Calculated properties

Calculations on a (11-20)-oriented rhombohedral lead tin selenide Pb4SnSe5 surface (R-3m) (4.4 Å film) with r²SCAN yield a valence band maximum below the vacuum level of 4.87 eV.
Calculations on the (010) surface of Li2Ga (Cmcm) (18.7 Å film) with SCAN (remark: doubtful: it includes the strain energy of another functional's geometry) yield a surface energy per unit area of 1.29 J/m^2.
With PBE+D3(BJ), we obtain for a neutral Se self-interstitial (Se_{i}) in 1T-PtSe2 (P-3m1) (under +1.6% of biaxial strain in the (0001) plane, 27-atom cell) a density of electronic states g(E) within roughly 0.4 eV on either side of the Fermi level of 0.388 states/eV per atom.
Calculations on a neutral vacant In site (Vac_{In}) (site 2 of 3) in monoclinic Al2In3P3As2 (Cm) (30-atom cell) with PBEsol+D3(BJ) yield a calculated largest energy gap near the Fermi level of 0.254 eV and a calculated HOMO-LUMO gap of 0.000 eV.
With HSE06@PBE, we obtain for a (110)-oriented orthorhombic hafnium tin sulfide HfSnS4 surface (Imma) (7.7 Å film) a calculated energy band gap of 1.81 eV.
With PET-OMAD-S (machine-learned potential), we obtain for cubic intermetallic LiLa3Ag4 (Im-3m) a formation energy per atom of -0.24 eV atom⁻¹.
Calculations on a (010)-oriented orthorhombic zirconium titanium silicide ZrTiSi2 surface (Pmc21) (15.4 Å film) with GGA-PBE yield a workfunction of 3.73 eV.
Calculations on a 2D sheet of monoclinic SnSSe (Cm) (2 layers) with PBE+D3 yield a calculated energy band gap of 0.86 eV. Experiment gives SnSSe (alloy, P-3m1) a band gap of 1.59 eV (nanostructure, diffuse reflectance).